Simulation summary

DFT-PBEsol predicts that TlInP2Se6 (P-1) has an energy of formation of -0.3 eV per atom. AM05 gives orthorhombic S2Si (Ibam) (remark: it relaxed far from the starting structure) a lattice constant a of 9.401 Å, a lattice constant b of 16.843 Å and a lattice constant c of 5.549 Å. Experimentally, it has a = 5.564 Å (structure determination, on the paper's own axes).